Computed values

| Compound | Symmetry | System | Theory | Result | lab value |
|---|---|---|---|---|---|
| scandium antimonide (ScSb) | No. 194 | at 0.5 GPa | r2SCAN | mean atomic volume 25.8 Å³ per atom | ScSb (Fm-3m) at ambient pressure: volume 25.14 Å³/atom (diffraction) |
| intermetallic LuZrZnCd | No. 139 | - | HSE06 | calculated VBM–CBM gap 0.00 eV | - |